First-principles data

With PBE, we obtain for In2AsSb in Cm a volume of 33 Å³ per atom.
With r2SCAN, we obtain for the rubidium lanthanum sulfide RbLaS2 in R-3m, no. 166 (uniaxial ε_[0001] = +1.6%, ε⊥ = 0) a calculated smallest direct gap of 3.136 eV.
Calculations on Ba4P2FCl in C2/m, no. 12 (+1% (010) biaxial strain, out-of-plane dimension fixed) with HSE06@PBE yield a calculated band gap of 1.8 eV.
Calculations on the chromium molybdenum nitride CrMoN2 in Cc, no. 9 with LDA (remark: doubtful) yield a volume of 9 Å³ per atom.
Calculations on SnCSi2O8 in Immm, no. 71 with MACE-MPA-0 (machine-learned potential) yield a lowest optical phonon at the zone centre (negative if imaginary) of -540.7 cm⁻¹.
With PBE, we obtain for the cobalt nickel silicide CoNiSi4 in R-3m, no. 166 a density of states within about 0.2 eV of the Fermi level of 0.191 states/eV per atom.
Calculations on SnGeO2 in R-3m, no. 166 with PBEsol (remark: doubtful: it includes the strain energy of another functional's geometry) yield a formation energy of -0.8 eV per atom.
With MACE-MPA-0 (machine-learned potential), we obtain for FePt2Li intermetallic in P4/mmm, no. 123 (remark: not the ground state; without LO-TO splitting) a highest zone-center phonon of 407 cm⁻¹.
Calculations on WMoN2 in Imm2 with SCAN yield a density of states within about 0.4 eV of the Fermi level of 0.514 states/eV per atom.
Calculations on protactinium oxytribromide in C2/m, no. 12 (shear strain of +3.6% between the [100] and [010] directions) with CHGNet 0.3.0+D3(BJ) (machine-learned potential) yield an energy relative to the unstrained cell of 0.181 meV/atom and a shear stress of 0.056 GPa.
Calculations on Mg3Be3Zn2S8 in C2/m with PBE yield a hole mass (harmonic mean over directions) of 0.802 m_e.
With CHGNet 0.3.0+D3(BJ) (machine-learned potential), we obtain for MoSSe in P-6m2 (-2.4% uniaxial strain along [1-100]) a volume of 18 Å³ per atom.
Calculations on PtSi in Pm-3m with revTPSS yield a density of states within about 0.2 eV of the Fermi level of 0.309 states/eV per atom, a mean Fermi velocity of 10.16 10⁵ m/s and an energy relative to the Pnma structure of 381.6 meV/atom.
Calculations on Li2TaSbO6 in R3, no. 146 with CHGNet 0.3.0+D3(BJ) (machine-learned potential) yield a shear modulus (Hill average) of 15.86 GPa, a Young's modulus (Hill average) of 44.07 GPa, an elastic constant C11 of 163.8 GPa, an elastic constant C12 of 81.11 GPa, an elastic constant C13 of 20.62 GPa and an elastic constant C33 of 85.04 GPa.
Calculations on bromide of Millon's base in R3m, no. 160 (pressurized to 2 GPa) with PET-MAD-S 1.6 (machine-learned potential) yield a volume of 23 Å³ per atom.
With PBEsol, we obtain for IrRhPd2 intermetallic in C2/m, no. 12 (uniaxial strain ε = -1% along [001]) a density of states within about 0.2 eV of the Fermi level of 1.454 states/eV per atom, a mean Fermi velocity of 3.433 10⁵ m/s, an energy relative to the unstrained cell of 1.431 meV/atom and a uniaxial stress, positive in tension of -3.245 GPa.
Calculations on Bi4Nb2Te5Se in P3m1 with PBE yield a density of states within about 0.4 eV of the Fermi level of 0.596 states/eV per atom.
Calculations on molybdenum trioxide-II in P21/m, no. 11 with LDA (remark: without LO-TO splitting) yield a highest zone-center phonon of 1031 cm⁻¹. Measurements on MoO3 (Pnma) find a highest zone-centre phonon of 996 cm⁻¹ (298 K, b_u Mo-O1 stretch, infrared spectroscopy).
Calculations on Hf3Nb2CN4 in R-3m, no. 166 with r2SCAN yield a calculated band gap of 0.0 eV.
With PBE, we obtain for 2H-SiC in P63mc (-1% biaxial strain in the (0001) plane) a lattice constant a of 3.061 Å, a lattice constant c of 5.084 Å, a density of 3.229 g/cm³, a mean distance to the nearest neighbour of 1.879 Å, a shortest distance from C to its first shell of neighbours of 1.879 Å and a longest distance from C to its first shell of neighbours of 1.904 Å. In experiments on unstrained SiC (2H (wurtzite), P63mc), a = 3.08, c = 5.05 Å. In experiments on unstrained SiC (2H wurtzite, P63mc), the density is 3.2 g/cm³ (single crystal, X-ray density, X-ray diffraction).
Calculations on fluorite-type cobalt disilicide in Fm-3m, no. 225 with PBE yield an elastic constant C44 of 86.82 GPa. When it is measured, the C44 is 84 GPa (single crystal, 298 K, ultrasonic).
With PBEsol, we obtain for Mg2SSe in P3m1, no. 156 (uniaxial strain ε = +1% along [0001]) a static dielectric constant of 7.
With r2SCAN, we obtain for Ti6C5N in C2/m a density of states within about 0.4 eV of the Fermi level of 0.178 states/eV per atom.
With PBE, we obtain for orthorhombic barium chloride in Pnma, no. 62 (+1.5% biaxial strain parallel to (100)) a calculated smallest direct gap of 5.106 eV.
Calculations on B2 AuZn in Pm-3m with PBEsol (remark: without LO-TO splitting) yield a highest zone-center phonon of 146 cm⁻¹.
With PBEsol, we obtain for Ba2SnTiO6 in Amm2 (+1.5% uniaxial strain along [001]) an energy relative to the unstrained cell of 1.761 meV/atom and a uniaxial stress, positive in tension of 2.781 GPa.
With PBEsol+D3(BJ), we obtain for In2CO in Fd-3m (remark: doubtful: it includes the strain energy of another functional's geometry) a formation energy of 0.0 eV per atom.
Calculations on β-bismuth monoiodide with rev-vdW-DF2 yield an electron effective mass of 0.17 electron masses. As measured, it has an electron mass of 0.15 m_e (2.6e+18 carriers per cm³, in the basal plane, Shubnikov-de Haas cyclotron mass).
With PBE+D3(BJ), we obtain for 3R-WS2 in R3m (+2.4% shear strain between [1-100] and [0001]) (remark: without LO-TO splitting) a highest zone-center phonon of 433 cm⁻¹. Experiment gives unstrained WS2 (P63/mmc) a highest zone-centre phonon of 438.3 cm⁻¹ (powder, 300 K, infrared reflectance).
With PBE+U, we obtain for iron(II) fluoride in P42/mnm, no. 136 a volume of 13 Å³ per atom. As measured, it has a volume of 12.17 Å³/atom (diffraction).
Calculations on ZrTi3Si3Ge in Pm (-1.2% biaxial strain in the (001) plane) with PBEsol yield a calculated band gap of 0.0 eV.
Calculations on WGeSiO6 in P2 (-1.5% uniaxial strain along [001]) with PBE yield a volume of 16 Å³ per atom.